Simulation summary

fluorite-type AmO2 | LDA+U | volume per atom: 13 A^3/atom [experiment: volume 12.95 Å³/atom (diffraction)]
In2 N1 Zn1 (Cmcm) | r²SCAN | volume per atom: 17 A^3/atom